With r²SCANh+SOC, we obtain for HP-Bi$_{2}$O$_{3}$ (+1.6% equibiaxial strain in (10$\bar{1}$0), other strain components zero) a theoretical electronic band gap of 2.73 eV. In the lab, unstrained Bi2O3 (P21/c) shows a band gap of 2.8 eV (approximate).
With HSE12s, we obtain for triclinic LiAgIn$_{2}$SeS$_{3}$ (P1) a hole effective mass m$_{h}$* harmonically averaged over directions of 0.541 m_0, a Voigt–Reuss–Hill shear modulus of 17.42 GPa, an E$_{VRH}$ of 46.28 GPa, a largest normal-mode wavenumber at the simulation cell's Brillouin-zone center of 341.6 cm⁻¹, a LiAgIn$_{2}$S$_{4}$–LiAgIn$_{2}$Se$_{4}$ mixing energy (I$\bar{4}$ endmembers as reference) of 2.688 meV/atom and a polycrystalline Poisson's ratio ν (Hill average) of 0.329.
Calculations on trigonal AlSiS$_{3}$ (P$\bar{3}$1m) with rVV10 yield a K$_{0}$ of 41 GPa.
With DFT (r2SCAN), we obtain for rhombohedral Ti$_{3}$W$_{2}$Si$_{2}$C$_{7}$ (R3m) a D$_{calc}$ of 6.316 g/cm^3, an average nearest-neighbour interatomic distance of 1.964 Å, a cell length a of 3.213 Å, a lattice parameter c of 57.47 Å and an average of the 4 shortest interatomic distances from the W site of 2.022 Å.
Calculations on tetragonal CdSiP$_{2}$ (I$\bar{4}$2d) (uniaxial strain ∥ [110]: +3.6%, transverse dimensions constant) with hybrid DFT (HSE06) yield a theoretical electronic band gap of 1.92 eV. In the lab, unstrained CdSiP2 (chalcopyrite, I-42d) shows a band gap of 2.2 eV (0 K).
Calculations on rhombohedral Ge$_{2}$Sb$_{2}$Se$_{5}$ (R3m) with rVV10 yield a D$_{calc}$ of 5.342 g/cm^3, an average nearest-neighbour interatomic distance of 2.787 Å, a cell length a of 4.049 Å, a lattice parameter c of 51.47 Å and an average of the 6 shortest interatomic distances from the Sb site of 2.940 Å.
Calculations on Ta3In (Pm-3n) with DFT (PBEsol) (remark: without LO-TO splitting) yield a highest phonon wavenumber at q = 0 (without LO–TO splitting) of 211 cm⁻¹.
Calculations on tetragonal YMnSi (P4/nmm) with mBEEF yield an E$_{f}$ of -0.55 eV/atom.
Calculations on orthorhombic Ga$_{2}$AlBP$_{4}$ (Amm2) (uniaxially strained by -4.5% along [010]) with r²SCAN+D4 (remark: doubtful) yield a static ε$_{r}$ of 10.8.
Calculations on hexagonal TiPtGe (P$\bar{6}$m2) with DFT (r2SCAN) yield a volume of 15.3 Å³/atom.
With HSE12+SOC, we obtain for trigonal BaScCu$_{2}$Ge$_{2}$ (P$\bar{3}$m1) a theoretical electronic band gap of 0.00 eV.
With optB88-vdW, we obtain for orthorhombic BaPdIn$_{2}$ (Cmcm) (remark: doubtful: it includes the strain energy of another functional's geometry) an E$_{f}$ of -0.55 eV/atom.
With DFT (PBEsol), we obtain for rhombohedral ZnLaPtAu (R3m) an E$_{f}$ of -0.75 eV/atom.
Calculations on Y2Ni2Ga (Immm) (+1.5% biaxial strain in the (001) plane) with PET-OMat-S (machine-learned potential) yield an elastic strain energy of 3.070 meV/atom and a mean biaxial stress (tension positive) of 1.696 GPa.
With DFT (r2SCAN), we obtain for hexagonal MoTaAlC (P$\bar{6}$m2) a volume of 13.8 Å³/atom.
Calculations on monoclinic VCu$_{4}$ (C2/m) with PBEsol+SOC (remark: not the ground state) yield a net magnetic moment μ of 0.00 μB per atom.
With DFT (r2SCAN), we obtain for rhombohedral AlV$_{3}$O$_{6}$ (R3) (remark: not the ground state) a net magnetic moment μ of 0.60 μB per atom.
With DFT (PBEsol), we obtain for rhombohedral PbCaS$_{2}$ (R$\bar{3}$m) an elastic stiffness coefficient c$_{13}$ of 45.27 GPa, an elastic stiffness coefficient c$_{33}$ of 98.66 GPa, an elastic stiffness coefficient c$_{44}$ of 48.76 GPa, a polycrystalline Poisson's ratio ν (Hill average) of 0.259, a polycrystalline longitudinal sound velocity of 4.478 km s⁻¹ and a polycrystalline transverse sound velocity of 2.556 km s⁻¹.
With DFT (r2SCAN), we obtain for tetragonal In$_{2}$Te$_{3}$ (I4$_{1}$md) a volume of 42.4 Å³/atom. As measured, In2Te3 (F-43m) has a volume of 35.18 Å³/atom (diffraction).
With hybrid DFT (HSE06), we obtain for monoclinic Sr$_{2}$TiPbO$_{6}$ (C2/m) an E$_{f}$ of -2.46 eV/atom.
With DFT (PBEsol), we obtain for MgRhPdZn (F-43m) a DOS near E$_{F}$ (about ±0.2 eV) of 0.305 states/eV per atom, a ⟨v$_{F}$⟩ of 6.642 10⁵ m/s, a Voigt–Reuss–Hill shear modulus of 68.61 GPa, an E$_{VRH}$ of 178.7 GPa, an elastic stiffness coefficient c$_{11}$ of 210.6 GPa and an elastic stiffness coefficient c$_{12}$ of 120.5 GPa.
Calculations on hexagonal CsScO$_{2}$ (P6$_{3}$/mmc) with DFT (r2SCAN) yield a Debye temperature from elastic wave velocities of 418.0 K.
Calculations on cubic Nb$_{6}$InSn (Pm$\bar{3}$) (uniaxially strained by +1% along [001]) with PBEsol+DMFT yield a largest long-lived d-shell local moment in the paramagnetic state of 0.199 Bohr magnetons, a maximum instantaneous local moment of a d shell of 1.755 Bohr magnetons and a m*/m$_{band}$ of 1.143.
With SOGGA11, we obtain for monoclinic SnGe$_{6}$C (Pm) a volume of 20.8 Å³/atom.
With PBEsol+SOC, we obtain for rhombohedral CaCuF$_{6}$ (R$\bar{3}$) a maximum atom-resolved spin moment of 0.488 Bohr magnetons and a maximum on-site orbital magnetic moment (absolute value) of 0.033 Bohr magnetons.
Calculations on cubic YRhPdZn (F$\bar{4}$3m) with SevenNet-0 (machine-learned potential) yield a polycrystalline longitudinal sound velocity of 3.763 km s⁻¹, a polycrystalline transverse sound velocity of 0.756 km s⁻¹ and a Debye temperature from elastic wave velocities of 99.05 K.
With DFT (r2SCAN), we obtain for half-Heusler ZrCoSb (F-43m) a D$_{calc}$ of 8.093 g/cm^3, an average nearest-neighbour interatomic distance of 2.627 Å, a cell length a of 6.066 Å and an average bond length from Sb to its 4 closest atoms of 2.627 Å. As measured, it has a = 6.068 Å (half-Heusler).
Calculations on hexagonal ScGaCO (P6$_{3}$mc) with DFT (PBEsol) yield a volume of 11.8 Å³/atom.
With DFT (PBEsol), we obtain for monoclinic Li$_{3}$AgIn$_{2}$Cl$_{6}$ (C2) (remark: doubtful: the cell and its end members may not have kept one structure) a Li$_{2}$InCl$_{3}$–Ag$_{2}$InCl$_{3}$ mixing energy (Immm endmembers as reference) of 3.721 meV/atom.
With HLE17, we obtain for Al5AsSb4 (I-4) a CBM effective mass of 0.10 m_0.
With hybrid DFT (HSE06), we obtain for Ta2VC (P63/mmc) a theoretical electronic band gap of 0.00 eV.
Calculations on tetragonal Mg$_{4}$RhNi (I422) with DFT (PBEsol) yield a volume of 17.5 Å³/atom.